Simulation summary

Ca2GaSbO6 (I4/m) by hybrid DFT (HSE06) => calculated band-gap energy 4.1 eV
NbPt2Cu (P4/mmm) by DFT (LDA) => calculated band-gap energy 0.0 eV
Cu3TaTe4 (P-43m) by mTASK => calculated band-gap energy 1.7 eV
OsSi4P4 (P1), +3% uniaxial strain along [010], other dimensions held by hybrid DFT (HSE06) => calculated band-gap energy 2.2 eV
Mg2TiZn6 (P6/mmm) by HISS => calculated band-gap energy 0.0 eV
HfS2 (R-3m), +1% uniaxial strain along [0001] by revTPSS => calculated band-gap energy 1.1 eV [measured: unstrained HfS2 (C6): band gap = 1.96 eV (indirect)]
beta-MoNi4, +1.5% biaxial strain in the (001) plane by DFT (LDA) => calculated band-gap energy 0.0 eV [measured: unstrained MoNi4 (I4/m): band gap = 0 eV (metallic, no gap)]
GeSi2 (I41/amd), +1.6% biaxial strain in the (001) plane by DFT (LDA) (remark: doubtful: the gap is so narrow that the bands may be crossed or inverted) => calculated band-gap energy 0.1 eV
NiAuSn (I4/mmm) by hybrid DFT (HSE06) => calculated band-gap energy 0.0 eV
cubic ZnSe, +3% uniaxial strain along [001] by AM05 => calculated band-gap energy 1.2 eV [measured: ZnSe (F-43m): band gap = 2.7 eV (p-type)]
Al3GaP2As2 (Amm2), +1.6% uniaxial strain along [100] by hybrid DFT (HSE06) => calculated band-gap energy 2.0 eV
Rh2ZnIn (P4/mmm), -2% biaxial strain in the (110) plane by hybrid DFT (HSE06) => calculated band-gap energy 0.0 eV
CaRhNiSn2 (I-4m2) by hybrid DFT (HSE06) => calculated band-gap energy 0.0 eV
Sr3Al2As4 (C2/c), +0.75% biaxial strain in the (100) plane by DFT (r2SCAN) => calculated band-gap energy 1.6 eV
RuNi2Cu (P-6m2), -0.5% biaxial strain in the (11-20) plane by hybrid DFT (HSE06) => calculated band-gap energy 0.0 eV
InGa4P5 (R3m) by HSEsol => calculated band-gap energy 1.9 eV